First-principles data

When rhombohedral FeCrO3 (space group R-3, #148) is calculated with r2SCAN+U, the cell volume per atom is 9.9 A^3/atom. When tetragonal LiZn2InTe4 (space group I-42m, #121) is calculated with HSE06, the cell volume per atom is 30.8 A^3/atom. When Mg4GeTe5 (space group R-3m) is calculated with r2SCAN+rVV10, the cell volume per atom is 26.3 A^3/atom. We ran r2SCAN on titanium dioxide-B and found that its cell volume per atom is 11.9 A^3/atom. When TiO2 (P42/mnm) is measured, the volume is 10.41 Å³/atom (diffraction). We ran HSE06 on tetragonal Hg2GeSiP4 (space group I-4, #82) and found that its cell volume per atom is 21.7 A^3/atom. When Ba4Bi3F4 (space group I4/mmm) is calculated with r2SCAN+rVV10, the cell volume per atom is 29.0 A^3/atom. We ran r2SCAN+rVV10 on hexagonal GaAl4P5 (space group P63mc, #186) (nonmagnetic calculation) and found that its cell volume per atom is 20.4 A^3/atom. When hexagonal La2Y (space group P63/mcm, #193) is calculated with PBEsol, the cell volume per atom is 33.2 A^3/atom. When rhombohedral LiCuAl7O14H5 (space group R3m, #160) is calculated with r2SCAN, the cell volume per atom is 8.0 A^3/atom. We ran r2SCAN on tetragonal LiSm9Ir4O24 (space group I41, #80) and found that its cell volume per atom is 13.1 A^3/atom. We ran r2SCAN+rVV10 on orthorhombic InGa2S3 (space group Pnnm, #58) and found that its cell volume per atom is 22.8 A^3/atom. When hexagonal LiAuIn (space group P63/mmc, #194) is calculated with r2SCAN, the cell volume per atom is 18.9 A^3/atom. We ran r2SCAN on Ti4C2ON (space group R-3m) and found that its cell volume per atom is 9.9 A^3/atom. We ran r2SCAN on D022 HfAl3 (space group I4/mmm) and found that its cell volume per atom is 17.0 A^3/atom. We ran r2SCAN on orthorhombic Rb2ZnAlAs2Br (space group Cmme, #67) and found that its cell volume per atom is 27.8 A^3/atom. We ran HSE06 on trigonal MgZnS2 (space group P3m1, #156) and found that its cell volume per atom is 19.5 A^3/atom. When orthorhombic molybdenum trisulfide (space group Ama2, #40) is calculated with r2SCAN+rVV10, the cell volume per atom is 27.9 A^3/atom. When cubic Gd2Te2O7 (space group Fd-3m, #227) is calculated with r2SCAN, the cell volume per atom is 14.2 A^3/atom. We ran r2SCAN on triclinic K2GeH2 (space group P-1, #2) and found that its cell volume per atom is 31.7 A^3/atom. When tetragonal MgIr8Al7 (space group P4/mmm, #123) is calculated with r2SCAN, the cell volume per atom is 13.5 A^3/atom. We ran r2SCANh on orthorhombic CsRb2Hf3Ge3TaO16 (space group Cmc21, #36) and found that its cell volume per atom is 21.0 A^3/atom. We ran r2SCAN on monoclinic LaMg5Sb9Se9S11 (space group Cm, #8) and found that its cell volume per atom is 27.3 A^3/atom. When triclinic Pb7Bi4Te13 (space group P-1, #2) is calculated with r2SCAN+rVV10, the cell volume per atom is 35.5 A^3/atom. We ran r2SCAN on cubic NaAg2 (space group Fd-3m, #227) and found that its cell volume per atom is 20.7 A^3/atom. In the lab, NaAg2 (Fd-3m) shows a volume of 20.72 Å³/atom (diffraction). When LiGaGeSe4 (space group I-4) is calculated with r2SCAN+rVV10, the cell volume per atom is 24.2 A^3/atom. We ran r2SCAN on rhombohedral bismuth orthoborate (space group R-3c, #167) and found that its cell volume per atom is 13.0 A^3/atom. Measurements on BiBO3 (P21/c) find a volume of 13.07 Å³/atom (diffraction). When monoclinic Cs4GaAlBi4 (space group P21/m, #11) is calculated with r2SCAN, the cell volume per atom is 46.2 A^3/atom. When monoclinic SnSbSe3 (space group P21/m, #11) is calculated with r2SCAN+rVV10, the cell volume per atom is 27.9 A^3/atom. We ran HSE06 on tetragonal carbon dioxide (space group I-42d, #122) and found that its cell volume per atom is 7.5 A^3/atom. In experiments on CO2 (Pa-3), the volume is 14.82 Å³/atom (150 K, diffraction). We ran r2SCAN+rVV10 on monoclinic RaTiSe3 (space group P21, #4) (nonmagnetic calculation) and found that its cell volume per atom is 26.8 A^3/atom. When pyrite-type nickel fluoride is calculated with r2SCAN+U, the cell volume per atom is 10.1 A^3/atom. As measured, NiF2 (P42/mnm) has a volume of 11.11 Å³/atom (diffraction). When trigonal KCu3O2 (space group P-3m1, #164) is calculated with r2SCAN+rVV10, the cell volume per atom is 17.3 A^3/atom.